Simulation summary

According to HSE06, a (010)-oriented La6SbBi5 surface [C2/m] (13.9 Å thick) has a work function of 3.53 eV.
At the PBEsol level, a (110)-oriented Zr4N surface [Cmce] (5.6 Å thick) shows a work function of 3.42 eV.
At the r²SCAN level, a (0001) surface slab of TaNb2Co9 (~12 Å thick, indexed on the ordered crystal's axes, outermost Co replaced by Pt) (remark: doubtful) shows a work function of 5.31 eV.
At the vdW-DF3-opt1 level, a (110) surface slab of Rb3Bi (thickness ≈ 10 Å) (remark: doubtful) shows a work function of 2.79 eV.
At the r²SCAN level, a (10-10)-oriented Sc3CoAl3Sn2 surface [P-62m] (12.0 Å thick) shows a work function of 3.83 eV.
At the LDA level, the (110) surface of HfAu2Zn [Fm-3m] (4.6 Å film) shows a work function of 4.30 eV.
According to LDA, a (001)-oriented YCo4Sn2Ge4 surface [I-42m] (12.5 Å thick) has a work function of 4.85 eV.
At the r²SCAN level, In substituting for Bi in a sheet of Pd5BiSe2 (1 in 4) shows a work function of 4.94 eV.
According to WC, a (100)-oriented CaAg2Ga2 surface [P4/nmm] (6.4 Å thick) has a work function of 3.47 eV.
At the HSE06 level, a (110)-oriented Ru2AgCu3 surface [Amm2] (4.4 Å thick) shows a work function of 4.73 eV.
According to HSE06, a (101)-oriented ZrW4Mo5 surface [P4/mmm] (12.4 Å thick) has a work function of 3.89 eV.
At the r²SCAN level, the (110) surface of MnRhPtAl [F-43m] (6.4 Å film) shows a work function of 4.67 eV.
According to r²SCAN+SOC, the (100) surface of Pt2Cu [Cmcm] (7.5 Å film) has a work function of 5.21 eV.
At the SG4 level, a (110)-oriented Ca3Zn2Ge4 surface [C2/m] (11.7 Å thick) shows a work function of 3.11 eV.
At the HSE06+D3(BJ) level, an atomically thin sheet of monoclinic vanadium(IV) telluride [C2/m] (1-layer) (remark: doubtful) shows a work function of 5.52 eV. Experimentally, VTe2 (P-3m1) has a work function of 4.7 eV (film, 1 layer, (001) face, 300 K, synchrotron photoemission).
According to r²SCAN, an atomically thin sheet of lanthanum(II) bromide (LaBr2) has a work function of 4.06 eV.
According to r²SCAN, a (001)-oriented Zr2Zn3 surface [Cmcm] (8.4 Å thick) has a work function of 4.14 eV.
At the r²SCAN level, a (010)-oriented In6Ga2Bi surface [C2/m] (7.0 Å thick) shows a work function of 4.01 eV.
According to vdW-DF-cx, an atomically thin sheet of titanium(IV) telluride (TiTe2) [P6_3mc] (3-layer) has a work function of 5.05 eV. When TiTe2 (1T-CdI2 type, P-3m1) is measured, the work function is 5.5 eV ((001) face, very-low-energy electron diffraction).
At the PBEsol level, a (110)-oriented WCu4Al3 surface [P4/mmm] (3.9 Å thick) shows a work function of 4.46 eV.
At the HSE06 level, a (10-10)-oriented IrAl2 surface [P-62m] (18.4 Å thick) shows a work function of 4.80 eV.
According to r²SCAN, a (100)-oriented Sc2SbSe surface [Pnma] (13.5 Å thick) has a work function of 4.19 eV.
According to r²SCAN, the (100) surface of Ti2RuCoSi2 [Pmn21] (5.7 Å film) has a work function of 4.50 eV.
At the HSE06 level, a (110)-oriented ordered InP0.5As0.5 surface [P4/mmm] (8.3 Å thick) shows a work function of 4.87 eV.